First-principles data

r²SCAN run on FeSi-type RuGe finished: lattice constant a = 4.865 Å; vs expt.: a = 4.846 Å (FeSi type, x-ray diffraction)
B3LYP run on AgCd2GaS4 [Pmn21] finished: volume = 24.8 Å³ per atom; vs expt.: volume 23.30 Å³/atom (293 K, diffraction)
HISS run on Re4Si7 [Cm], on the r2SCAN structure finished: calculated least direct gap = 0.58 eV; vs expt.: ReSi1.75 (alloy, triclinic, P1): smallest direct gap 0.36 eV (298 K, optical measurements)
B3LYP run on chalcopyrite ZnSnP2 [I-42d] (remark: without LO-TO splitting) finished: highest zone-center phonon = 345 cm⁻¹